PET-MAD-S 1.6 (machine-learned potential) predicts that HfNbCN (P4/mmm) has a c44 of 103.2 GPa.
SCAN gives a free-standing 2D crystal of CrAsS4 (remark: not the ground state) a total magnetic moment per atom of 0.50 μB per atom.
PBE+D3 gives InAlAsN (#25) (biaxially strained by +0.75% in the (001) plane) a Fermi velocity averaged over the Fermi surface of 7.400 10⁵ m/s.
vdW-DF-C09 gives Bi3V3N8 (#6) (-2.4% uniaxial deformation along [100]) a theoretical direct gap E_g,dir of 0.740 eV.
DFT-PBEsol predicts that Cu3PSe4 (Pmn21) (+1% biaxial strain in the (100) plane) has a volume of 20.2 Å^3/atom. In the lab, unstrained Cu3PSe4 (Pmn21) shows a volume of 20.45 Å³/atom (diffraction).
DFT-r2SCAN gives zinc indium telluride (#82) (external pressure of 1.5 GPa) a theoretical band gap of 1.44 eV. In the lab, ZnIn2Te4 (I-4) at ambient pressure shows a band gap of 1.4 eV (indirect, photoconductivity).
SevenNet-0 (machine-learned potential) gives ScYAlN3 (#107) a lowest ω_opt(Γ) (< 0 if imaginary) of -240.1 1/cm.
DFT-PBE predicts that Sr2AsH (#123) has a lattice parameter along the a axis of 5.096 Å, a c-axis lattice parameter of 4.116 Å, a calculated density of 3.902 g cm⁻³ and an avg. NN distance r_NN of 2.730 Å.